DFT results

KLiH2S2 [P-4m2], at 4 GPa | PET-OMAD-S (machine-learned potential) (remark: without LO-TO splitting) | highest-frequency Γ mode without LO–TO splitting: 2499 cm^-1
MoAl [Cmmm, #65] | rev-vdW-DF2 (remark: without LO-TO splitting) | highest-frequency Γ mode without LO–TO splitting: 354 cm^-1
ScHfC₂ [R3̄m, #166] | SevenNet-0 (machine-learned potential) (remark: without LO-TO splitting) | highest-frequency Γ mode without LO–TO splitting: 749 cm^-1
Ag₃In₃BiSb [Pmm2, #25] | PET-OMAD-S (machine-learned potential) (remark: without LO-TO splitting) | highest-frequency Γ mode without LO–TO splitting: 159 cm^-1
LiAgCSe₃ [Cc, #9] | MACE-MPA-0 (machine-learned potential) (remark: without LO-TO splitting) | highest-frequency Γ mode without LO–TO splitting: 658 cm^-1
BaMgTi2O6 [R3m] | PBE (remark: without LO-TO splitting) | highest-frequency Γ mode without LO–TO splitting: 805 cm^-1
Sn₃SSe₂ [P3̄m1, #164] | CHGNet 0.3.0 (machine-learned potential) (remark: without LO-TO splitting) | highest-frequency Γ mode without LO–TO splitting: 139 cm^-1
K₂Ca₂Cl₅Br [Cmmm, #65] | PBEsol (remark: without LO-TO splitting) | highest-frequency Γ mode without LO–TO splitting: 280 cm^-1
MnTiO3 [Imma] | rigid-ion Morse (force field) (remark: not the ground state; without LO-TO splitting) | highest-frequency Γ mode without LO–TO splitting: 860 cm^-1; vs observed: MnTiO3 (ilmenite, R-3): highest zone-centre phonon 684 cm⁻¹ (ceramic, 300 K, Raman spectroscopy)
Ba₂LaPO₆ [Fm3̄m, #225] | SevenNet-0 (machine-learned potential) (remark: without LO-TO splitting) | highest-frequency Γ mode without LO–TO splitting: 738 cm^-1
Hg3ZnTe4 [P-4m2], +2.4% biaxial strain in the (001) plane | Stillinger-Weber (force field) (remark: without LO-TO splitting) | highest-frequency Γ mode without LO–TO splitting: 252 cm^-1
Os [P6₃/mmc, #194], biaxial ε∥ = +0.75%, (0001) plane | PET-OMat-S (machine-learned potential) (remark: without LO-TO splitting) | highest-frequency Γ mode without LO–TO splitting: 204 cm^-1
tetragonal WSi₂, -0.75% uniaxial strain parallel to [100] | PBE (remark: without LO-TO splitting) | highest-frequency Γ mode without LO–TO splitting: 434 cm^-1; vs observed: WSi2 (I4/mmm): highest zone-centre phonon 450 cm⁻¹ (film, Raman scattering)
KBr, two-dimensional (2D) nanosheet | PBE (remark: without LO-TO splitting) | highest-frequency Γ mode without LO–TO splitting: 124 cm^-1
ZrTaSi₂ [P4/mmm, #123] | MACE-MPA-0 (machine-learned potential) (remark: without LO-TO splitting) | highest-frequency Γ mode without LO–TO splitting: 370 cm^-1
rock-salt AgCl [Fm3̄m, #225], +2.4% equibiaxial strain in (111), other strain components zero | MACE-MPA-0 (machine-learned potential) (remark: without LO-TO splitting) | highest-frequency Γ mode without LO–TO splitting: 65 cm^-1; vs observed: unstrained AgCl (Fm-3m): highest zone-centre phonon 119 cm⁻¹ (25 K, far-infrared reflection)
In₄Se₃S [Pm3̄m, #221], -1.5% uniaxial strain parallel to [111] | PET-OMat-S (machine-learned potential) (remark: without LO-TO splitting) | highest-frequency Γ mode without LO–TO splitting: 134 cm^-1
wurtzite InSb [P63mc], -1% biaxial strain in the (0001) plane | AM05 (remark: without LO-TO splitting) | highest-frequency Γ mode without LO–TO splitting: 182 cm^-1; vs observed: unstrained InSb (zincblende, F-43m): highest zone-centre phonon 179.6 cm⁻¹ (300 K, polarized micro-Raman)
CdZnSe2 [R3m], +1.5% biaxial strain in the (0001) plane | SevenNet-l3i5 (machine-learned potential) (remark: without LO-TO splitting) | highest-frequency Γ mode without LO–TO splitting: 194 cm^-1
Cs₂GeSnBr₂Cl₄ [I4/mmm, #139] | PET-MAD-S 1.6 (machine-learned potential) (remark: without LO-TO splitting) | highest-frequency Γ mode without LO–TO splitting: 243 cm^-1
NbP [I4₁md, #109], pressure: 5 GPa | PBEsol (remark: without LO-TO splitting) | highest-frequency Γ mode without LO–TO splitting: 402 cm^-1; vs observed: NbP (non-centrosymmetric body-centred tetragonal (NbAs type), I41md) at ambient pressure: highest zone-centre phonon 389.2 cm⁻¹ (single crystal, 300 K, polarized micro-Raman)
CuCo2Pd [P4mm] | SevenNet-0 (machine-learned potential) (remark: without LO-TO splitting) | highest-frequency Γ mode without LO–TO splitting: 241 cm^-1
cubic ZrC | PBEsol (remark: without LO-TO splitting) | highest-frequency Γ mode without LO–TO splitting: 440 cm^-1; vs observed: zone-centre TO phonon 13 THz (zone-centre optical mode, TO and LO not distinguished)
PtAl3 [P4/mmm], on the lattice of CuAl3 | PBE (remark: without LO-TO splitting) | highest-frequency Γ mode without LO–TO splitting: 318 cm^-1
Ca₂TiFeO₆ [P4/mmm, #123] | PET-OMat-S (machine-learned potential) (remark: without LO-TO splitting) | highest-frequency Γ mode without LO–TO splitting: 684 cm^-1
TiPtS₄ [P2/m, #10], pressure: 3 GPa | PBE+D3(BJ) (remark: without LO-TO splitting) | highest-frequency Γ mode without LO–TO splitting: 356 cm^-1
beta-HgS [F-43m] | SCAN (remark: without LO-TO splitting) | highest-frequency Γ mode without LO–TO splitting: 145 cm^-1; vs observed: HgS (F-43m): highest zone-centre phonon 177 cm⁻¹ (film, optical spectra)
hexagonal-diamond Ge [P63/mmc], at 4.5 GPa | optB88-vdW (remark: without LO-TO splitting) | highest-frequency Γ mode without LO–TO splitting: 295 cm^-1; vs observed: Ge (4-layer polytype, P63/mmc) at ambient pressure: highest zone-centre phonon 299 cm⁻¹ (powder, Raman)
H₂CdO₂, two-dimensional (2D) nanosheet, +2% in-plane biaxial strain | PET-OMat-S (machine-learned potential) (remark: without LO-TO splitting) | highest-frequency Γ mode without LO–TO splitting: 3778 cm^-1
Ga₂AlPAs₂ [I4̄m2, #119] | GFN1-xTB (tight binding) (remark: without LO-TO splitting) | highest-frequency Γ mode without LO–TO splitting: 352 cm^-1
cubic perovskite CsCaF₃ | r2SCAN (remark: without LO-TO splitting) | highest-frequency Γ mode without LO–TO splitting: 370 cm^-1
TiO₂ [P4₂/nmc, #137] | r2SCAN (remark: without LO-TO splitting) | highest-frequency Γ mode without LO–TO splitting: 671 cm^-1; vs observed: TiO2 (rutile, P42/mnm): highest zone-centre phonon 826 cm⁻¹ (single crystal, B2g mode)